Calculated properties

La3MnN5 (I4/mcm) by r2SCAN+rVV10 => E_form -1.3 eV/atom
NbMo2O6 (P42nm) by r2SCAN+U+rVV10 => V/N 12 Å³ per atom
Tl2Se5 (C2/m) by HSE06 => calculated VBM–CBM gap 0.8 eV
MgZr6Sn (P-6m2) by GGA-PBEsol => V/N 22 Å³ per atom
Gd2Mo3O12 (C2/c) by r²SCAN => V/N 14 Å³ per atom [experimental value: volume = 13.74 Å³/atom (300 K, diffraction)]
Cu2ZnIn2S5 (Cm) by the study of doping limits (r2SCAN+rVV10, against HSE06's band edges) => n-type doping limit (E_CBM − EF) 0.30 eV, p-type pinning energy relative to the VBM 0.09 eV
Eu2PBr2 (P-3m1) by r2SCAN+rVV10 => ρ 5.42 g/cc, E_hull (compound itself excluded from the hull) 36 meV/atom, E_coh 4.17 eV/atom, DOS(EF) 1.12 per eV per atom
BaPb3O4 (P-3m1), neutral O vacancy, O-rich by r2SCAN+rVV10 => energy of formation 3.1 eV
Ba2GeTe4 (P21/m), V(Te)^{×} defect, Te-rich chemical potentials by r2SCAN+rVV10 => energy of formation 1.1 eV
CaMg7Hg8Cd16Se32 (P-42m) by HSEsol => calculated Eg^SOC 1.42 eV, ρ 5.72 g/cc, E_hull (compound itself excluded from the hull) 25 meV/atom
Cu6Zn3Si (P21/m) by r²SCAN => ρ 8.25 g/cc, E_hull (compound itself excluded from the hull) 49 meV/atom, E_coh 3.30 eV/atom, DOS(EF) 0.26 per eV per atom
In4Se3 (Pnnm) by r²SCAN => E_form -0.6 eV/atom
Ta6S (P-1), Zn(i) defect by r²SCAN (remark: with one S atom pushed out of its site, with the framework broken) => binding energy Eb of one inserted Zn atom -1.69 eV
Cu4InP10 (R3m) by r²SCAN => K0 68 GPa
Li2O (Fm-3m), (111) surface by r2SCAN+rVV10 => specific surface energy 0.8 J/m2
(312)-oriented AlV2O4 surface (Fd-3m) by r²SCAN => workfunction 3.5 eV